SrSn2S3 (space group Imm2, no. 44)
functional: r2SCAN+rVV10
volume: 25.8 Å³/atom

rutile ZnF2 (space group P42/mnm, no. 136)
functional: r2SCAN
volume: 11.6 Å³/atom
lab value: volume 11.56 Å³/atom (diffraction)